Computed values

HfSTe [C2/m, #12] by GGA-PBEsol -> formation enthalpy -1.20 eV/atom
AgAlCd2S4 [I-42m, #121] by evGW0 -> computed electronic band gap 2.91 eV
CaMgMn2O4 [Pmmn, #59] by r²SCAN -> magnetic moment per atom 0.00 Bohr magnetons per atom
TaSbO4 [Pna21] by HSE -> computed minimum direct band gap 4.21 eV, computed band-gap energy (incl. SOC) 4.16 eV [measured: band gap = 3.7 eV (powder, diffuse reflectance)]
B3Ru2 [P6_3/mmc, #194] by r²SCAN -> shear modulus μ 192 GPa, elastic modulus (E) 477 GPa
Cs2Rb3SnP3 [P21/c] by r2SCAN+rVV10 -> shear modulus μ 10 GPa, elastic modulus (E) 26 GPa
Na9Ho8F33 [P1] by r²SCAN -> V/N 13.2 A^3/atom
MgAl2SiAs4 [I-42m] by r²SCAN -> calculated density 3.64 g/cc, signed distance to the hull of all other phases (positive above) 8 meV per atom, cohesive energy 3.65 eV/atom
RuTeSe [Pmn21] by r²SCAN -> calculated density 8.21 g/cc, signed distance to the hull of all other phases (positive above) 24 meV per atom, cohesive energy 4.14 eV/atom
AgNa2Sb [Cmcm, #63] by r2SCAN+rVV10 -> calculated density 4.46 g/cc, signed distance to the hull of all other phases (positive above) -30 meV per atom, cohesive energy 2.48 eV/atom
LuO19Ta7 [P-6c2, #188] by Boltzmann equation in r2SCAN -> r2SCAN BTE coherent share of κ_lat at room temperature 42.00 %, mean relative phonon linewidth at room temperature (BTE, r2SCAN) 5.50 %
ErHg2Mg [Fm-3m, #225] by LDA -> K0 83 GPa